First-principles data

| Crystal | Space group | System | Theory | Volume [Å³/atom] | experiment |
|---|---|---|---|---|---|
| YNi4Si | Cmmm | - | DFT (r2SCAN) | 13.3 | - |
| triclinic Cr$_2$SnF$_8$ (chromium tin fluoride) | P$\bar{1}$, no. 2 | - | DFT (r2SCAN) | 14.1 | - |
| triclinic PdZn$_{15}$P$_{32}$ (palladium zinc phosphide) | P1, no. 1 | - | DFT (r2SCAN) | 19.6 | - |
| tetragonal SnSiSe$_4$ | I$\bar{4}$, no. 82 | - | r2SCAN+rVV10 | 28.3 | - |
| triclinic Cu$_2$Ti$_5$O$_{11}$ (copper titanium oxide) | P1, no. 1 | NM calculation | r2SCAN+U | 13.0 | - |
| orthorhombic CdZn$_3$As$_2$Cl$_2$ | Pmc2$_1$, no. 26 | - | r2SCAN+rVV10 | 23.5 | - |
| tetragonal SrTiO3 | I4/mcm | - | r2SCAN+U+rVV10 | 11.8 | volume 11.84 Å³/atom (diffraction) |
| orthorhombic Hg$_2$Ta$_2$O$_7$ (mercury tantalum oxide) | Imma, no. 74 | - | DFT (r2SCAN) | 13.1 | - |